Simulation summary

compound	space group	case	functional	remark	result	measured
CdHgSe2	P4/nmm	4 + 4 superlattice	r2SCAN	-	density ρ 8.332 g/cm3; mean nearest-neighbor separation 2.839 Å; lattice parameter a 4.020 Å; c 23.23 Å; avg. distance from Cd to its 6 NNs 2.845 Å; avg. distance from Hg to its 6 NNs 2.882 Å	-
CrInFBrCl	Pmm2	superlattice with 2/2 periodicity	r2SCAN	-	density ρ 4.486 g/cm3; mean nearest-neighbor separation 2.487 Å; lattice parameter a 3.959 Å; unit cell dimension b 5.330 Å; c 10.57 Å; avg. distance from Br to its 2 NNs 2.699 Å	-
AuAgK₂Rb₂P₂	C2	superlattice with 1/1 periodicity	HSE06	-	density ρ 4.235 g/cm3; mean nearest-neighbor separation 2.918 Å; lattice parameter a 7.712 Å; unit cell dimension b 10.12 Å; c 6.188 Å; β (conventional cell) 90.45 degrees	-
VCrPt2	P4/mmm	3 + 3 superlattice	PBEsol	-	density ρ 15.15 g/cm3; mean nearest-neighbor separation 2.652 Å; lattice parameter a 2.652 Å; c 23.06 Å; avg. distance from V to its 12 NNs 2.689 Å; avg. distance from Cr to its 12 NNs 2.659 Å	-
GaPd	Pm3̄m	-	r2SCAN	-	density ρ 10.03 g/cm3; mean nearest-neighbor separation 2.665 Å; lattice parameter a 3.078 Å; avg. distance from Ga to its 8 NNs 2.665 Å	-
NiCoZr₂Ge₂	Pmc2₁	superlattice with 1/1 periodicity	r2SCAN	-	density ρ 7.982 g/cm3; mean nearest-neighbor separation 2.514 Å; lattice parameter a 3.880 Å; unit cell dimension b 7.274 Å; c 6.564 Å; avg. distance from Co to its 4 NNs 2.424 Å	-
Cr5Ge	Cmmm	-	r2SCAN	-	density ρ 7.939 g/cm3; mean nearest-neighbor separation 2.420 Å; lattice parameter a 3.996 Å; unit cell dimension b 8.635 Å; c 4.033 Å; avg. distance from Ge to its 14 NNs 2.646 Å	-
Hf2CoPt	P21/m	-	r2SCAN	-	density ρ 14.88 g/cm3; mean nearest-neighbor separation 2.642 Å; lattice parameter a 5.295 Å; unit cell dimension b 4.173 Å; c 6.540 Å; β (conventional cell) 109.2 degrees	-
Heusler Co₂TiSi	-	-	PBEsol	-	density ρ 7.033 g/cm3; mean nearest-neighbor separation 2.459 Å; lattice parameter a 5.678 Å; avg. distance from Co to its 12 NNs 2.585 Å	a = 5.743 Å
Si₂Ge₂N₄SO	Cm	superlattice with 1/1 periodicity	HSE06	-	density ρ 3.709 g/cm3; mean nearest-neighbor separation 1.767 Å; lattice parameter a 5.605 Å; unit cell dimension b 9.803 Å; c 4.979 Å; β (conventional cell) 90.37 degrees	-
ZnPtO₂	R3̄m	-	r2SCAN	-	density ρ 10.63 g/cm3; mean nearest-neighbor separation 1.962 Å; lattice parameter a 2.935 Å; c 18.37 Å; avg. distance from Pt to its 2 NNs 1.939 Å	-
CrWMn2O8	Amm2	1 + 1 superlattice	r2SCAN	-	density ρ 5.011 g/cm3; mean nearest-neighbor separation 1.773 Å; lattice parameter a 6.500 Å; unit cell dimension b 5.724 Å; c 8.439 Å; avg. distance from Cr to its 4 NNs 1.670 Å	-
Ni₈FeCr	P4/n	superlattice with 2/2 periodicity	r2SCAN	-	density ρ 8.775 g/cm3; mean nearest-neighbor separation 2.456 Å; lattice parameter a 5.558 Å; c 7.073 Å; avg. distance from Cr to its 12 NNs 2.507 Å; avg. distance from Fe to its 12 NNs 2.486 Å	-
TiSeS	R-3m	4 + 4 superlattice	r2SCAN+rVV10	-	density ρ 4.202 g/cm3; mean nearest-neighbor separation 2.486 Å; lattice parameter a 3.475 Å; c 72.05 Å; avg. distance from Se to its 3 NNs 2.537 Å; avg. distance from S to its 3 NNs 2.436 Å	-
MoP2	Cmc21	-	r2SCAN	-	density ρ 5.922 g/cm3; mean nearest-neighbor separation 2.267 Å; lattice parameter a 3.163 Å; unit cell dimension b 11.20 Å; c 5.001 Å; avg. distance from P to its 4 NNs 2.410 Å	a = 3.145, b = 11.184, c = 4.984 Å (X-ray powder diffraction, on the paper's own axes)
AgPtB	P-6m2	2 + 2 superlattice	r2SCAN	-	density ρ 13.01 g/cm3; mean nearest-neighbor separation 2.239 Å; lattice parameter a 2.982 Å; c 10.40 Å; avg. distance from Pt to its 3 NNs 2.191 Å; avg. distance from Ag to its 3 NNs 2.287 Å	-
Cu₂MoTaTi₂	P4mm	superlattice with 1/1 periodicity	r2SCAN	-	density ρ 9.251 g/cm3; mean nearest-neighbor separation 2.650 Å; lattice parameter a 3.170 Å; c 8.926 Å; avg. distance from Mo to its 14 NNs 2.909 Å; avg. distance from Ta to its 14 NNs 2.942 Å	-
SiSe₂	I4̄2d	-	r2SCAN	-	density ρ 3.894 g/cm3; mean nearest-neighbor separation 2.289 Å; lattice parameter a 5.888 Å; c 9.151 Å; avg. distance from Si to its 4 NNs 2.289 Å	SiSe2 (phase not stated): density = 3.665 g/cm³
Hf4Au2AlIn	P4/mmm	1 + 1 superlattice	r2SCAN	-	density ρ 13.44 g/cm3; mean nearest-neighbor separation 2.973 Å; lattice parameter a 4.296 Å; c 8.366 Å; avg. distance from Al to its 12 NNs 2.980 Å; avg. distance from In to its 12 NNs 3.043 Å	-
Rh₂CaSrO₂	Pmmm	superlattice with 2/2 periodicity	r2SCAN	-	density ρ 6.057 g/cm3; mean nearest-neighbor separation 2.151 Å; lattice parameter a 3.880 Å; unit cell dimension b 3.912 Å; c 13.20 Å; avg. distance from Ca to its 4 NNs 2.492 Å	-
CrVTi₁₀	P6̄2m	superlattice with 1/1 periodicity	r2SCAN	-	density ρ 4.753 g/cm3; mean nearest-neighbor separation 2.837 Å; lattice parameter a 5.050 Å; c 9.200 Å; avg. distance from V to its 12 NNs 2.870 Å; avg. distance from Cr to its 12 NNs 2.877 Å	-
Hg₂Pb₂S₃Se	R3m	-	HSE06	-	density ρ 8.064 g/cm3; mean nearest-neighbor separation 2.720 Å; lattice parameter a 4.159 Å; c 40.86 Å; avg. distance from Hg to its 6 NNs 2.885 Å	-
Pt₃Ni₃Mo₂	R3̄m	superlattice with 1/1 periodicity	PBEsol	-	density ρ 14.66 g/cm3; mean nearest-neighbor separation 2.653 Å; lattice parameter a 5.385 Å; c 12.90 Å; avg. distance from Pt to its 12 NNs 2.673 Å; avg. distance from Ni to its 12 NNs 2.673 Å	-
Cr4CoNiB4	Pmmm	1 + 1 superlattice	r2SCAN	-	density ρ 7.087 g/cm3; mean nearest-neighbor separation 1.966 Å; lattice parameter a 3.016 Å; unit cell dimension b 4.350 Å; c 6.587 Å; avg. distance from Co to its 4 NNs 1.991 Å	-
InAuCuZr₃	Pmma	superlattice with 2/2 periodicity	r2SCAN	-	density ρ 9.183 g/cm3; mean nearest-neighbor separation 2.901 Å; lattice parameter a 4.388 Å; unit cell dimension b 12.15 Å; c 8.802 Å; avg. distance from Au to its 12 NNs 3.004 Å	-
Ag₈InSbBi₂	P4̄m2	superlattice with 1/1 periodicity	r2SCAN	-	density ρ 9.979 g/cm3; mean nearest-neighbor separation 2.943 Å; lattice parameter a 5.582 Å; c 8.103 Å; avg. distance from Sb to its 16 NNs 3.347 Å; avg. distance from In to its 16 NNs 3.330 Å	-
Nb₂C	P3̄m1	-	r2SCAN	-	density ρ 7.755 g/cm3; mean nearest-neighbor separation 2.198 Å; lattice parameter a 3.133 Å; c 4.983 Å; avg. distance from Nb to its 3 NNs 2.198 Å	density = 7.85 g/cm³ (Mo2C type, x-ray), a = 3.128, c = 4.974 Å (Mo2C type, pseudohexagonal)
Ni₂FeV	P4/mmm	-	PBEsol	doubtful	density ρ 8.628 g/cm3; mean nearest-neighbor separation 2.432 Å; lattice parameter a 3.439 Å; c 3.649 Å; avg. distance from Ni to its 12 NNs 2.482 Å	-
ZrTiNb4Cd2	Pmmm	2 + 2 superlattice	r2SCAN	-	density ρ 8.119 g/cm3; mean nearest-neighbor separation 2.692 Å; lattice parameter a 5.265 Å; unit cell dimension b 5.297 Å; c 10.79 Å; avg. distance from Ti to its 14 NNs 3.065 Å	-
Cu₂C₂N₂SeS	P3m1	superlattice with 2/2 periodicity	HSE06	-	density ρ 3.135 g/cm3; mean nearest-neighbor separation 1.496 Å; lattice parameter a 4.002 Å; c 22.16 Å; mean S NN distance 1.657 Å; mean Se NN distance 1.819 Å	-
Pt₂NdSiGe	I4mm	superlattice with 1/1 periodicity	PBEsol	-	density ρ 11.82 g/cm3; mean nearest-neighbor separation 2.575 Å; lattice parameter a 4.175 Å; c 10.23 Å; avg. distance from Si to its 5 NNs 2.426 Å; avg. distance from Ge to its 5 NNs 2.521 Å	-
GaAlCr₅Mo	P4̄m2	superlattice with 2/2 periodicity	r2SCAN	-	density ρ 7.577 g/cm3; mean nearest-neighbor separation 2.350 Å; lattice parameter a 4.616 Å; c 9.310 Å; avg. distance from Ga to its 12 NNs 2.590 Å; avg. distance from Al to its 12 NNs 2.587 Å	-